DFT results

r2SCAN meta-GGA run on D022 TaNi3 finished: maximum phonon energy = 34 meV
r2SCAN meta-GGA run on cubic perovskite RbMgF3 finished: first-neighbor distance r(Mg–F) = 2.03 Å, first-neighbor distance r(Rb–F) = 2.87 Å
HSE06 + SOC run on YInO3 (P63cm), electrons finished: thermoelectric power at 900 K and a carrier density of 1e+18 cm⁻³ = -522 μV/K, thermoelectric power at 900 K and a carrier density of 1e+19 cm⁻³ = -326 μV/K, thermoelectric power at 900 K and a carrier density of 1e+20 cm⁻³ = -147 μV/K
r2SCAN meta-GGA run on rutile ZnF2 (remark: without LO-TO splitting) finished: ω_max(Γ) = 521 1/cm; vs observed: highest zone-centre phonon 522 cm⁻¹ (polarized Raman scattering at room temperature)